Calculated properties

1. La2Si3 (Imm2): optB88-vdW volume 25 A^3/atom
2. V2Ru3Cu (P4/mmm): r2SCAN+rVV10 enthalpy of formation -0.2 eV atom⁻¹
3. monoclinic Sc4HfTiIr6 (C2/m): r2SCAN shortest Sc nearest-neighbour distance 2.759 Å, largest Sc–ligand distance in the first coordination shell 3.406 Å
4. monoclinic SrCa4CdSe6 (C2/m), under biaxial strain of -1.2% in the (010) plane: PBEsol volume 25 A^3/atom
5. trigonal Al3P2As (P3m1): TASK hole conductivity effective mass (directional harmonic mean) 0.359 m_e
6. cubic Mn2CoGe (F-43m), -3% equibiaxial strain in (001), other strain components zero: r2SCAN (remark: doubtful: the run may have ended in a false, metastable or unconverged electronic or spin state) frequency of the lowest Γ-point optical mode (negative values denote imaginary frequencies) 181.7 1/cm
7. tetragonal Cd4Zn2Al (I4/mmm): HSE06 calculated band gap 0.0 eV
8. cubic RhIn2 (Fm-3m): r2SCAN density of electronic states g(E) within roughly 0.2 eV on either side of the Fermi level 0.495 states/eV per atom, mean magnitude of the group velocity on the Fermi surface 8.875 10⁵ m/s, Voigt–Reuss–Hill shear modulus 31.44 GPa, VRH-averaged elastic modulus E 85.88 GPa, C11 148.4 GPa, C12 86.01 GPa
9. BaPdRhGe2 (I-4m2), on the lattice of BaCoRhGe2: HSE06 calculated band gap 0.0 eV
10. orthorhombic Hf6ZnAg5 (Cmm2): r2SCAN density of electronic states g(E) within roughly 0.4 eV on either side of the Fermi level 0.455 states/eV per atom
11. In2SnO5 (Cmcm): r2SCAN enthalpy of formation -1.8 eV atom⁻¹
12. LiNbO3 (P-1): r2SCAN static dielectric constant ε_0 16 [expt.: LiNbO3 (R3c): static permittivity = 28 (single crystal, 298 K, component along modulating field)]
13. tetragonal PrFeSi (P4/nmm): PBEsol (remark: without LO-TO splitting) ω_max(Γ) 390 1/cm
14. tetragonal Ba3Sc2Cu2O5S2 (I4/mmm): HSE06 (remark: without LO-TO splitting) ω_max(Γ) 719 1/cm
15. tetragonal KRbRuS2Cl4 (I-4m2): PBEsol calculated lowest direct bandgap 0.649 eV
16. AlRh (I41/amd), on the lattice of AlCu: HISS calculated band gap 0.0 eV
17. tetragonal NaHgSbS4 (I-4): LDA (remark: doubtful: it relaxed to a cell whose proportions differ from the given one's by over 8%) frequency of the lowest Γ-point optical mode (negative values denote imaginary frequencies) 47.71 1/cm
18. monoclinic In2CuGa3O6 (C2/m): r2SCAN density of electronic states g(E) within roughly 0.4 eV on either side of the Fermi level 0.205 states/eV per atom, largest normal-mode wavenumber at the simulation cell's Brillouin-zone center 646.8 1/cm, excess enthalpy over a mechanical mixture of R-3m CuGaO2 and R-3m InGaO2 86.96 meV per atom
19. NiAs-type MgTe: BEEF-vdW volume 27 A^3/atom [expt.: MgTe (P63mc): volume = 33.00 Å³/atom (diffraction)]
20. tetragonal CaNiC (P42/mmc), using the CaNiN cell parameters: PBEsol mean nearest-neighbor separation 1.995 Å, average distance from the C site to its 2 nearest neighbors 1.756 Å
21. orthorhombic Mg2Ni4AsP3 (Amm2), shear strain of +3.6% between the [100] and [001] directions: v2-sregTM calculated band gap 0.0 eV
22. orthorhombic SrCaCu2 (Amm2): PBEsol intrinsic resistivity at 300 K 12 micro-ohm cm
23. orthorhombic SnSi3O8 (Immm): PBEsol (remark: doubtful: two programs disagree under PBEsol) frequency of the lowest Γ-point optical mode (negative values denote imaginary frequencies) 93.61 1/cm
24. tetragonal MgYScPt2 (I-4m2), under biaxial strain of +0.5% in the (001) plane: HSE06 calculated band gap 0.0 eV